Simulation summary

r2SCAN+rVV10 run on rock-salt TlI finished: volume per atom = 42.0 Å³ per atom [experiment: TlI (Pm-3m): volume 36.99 Å³/atom (diffraction)]
r2SCAN+rVV10 run on SrZn2As2 in #164 finished: volume per atom = 22.1 Å³ per atom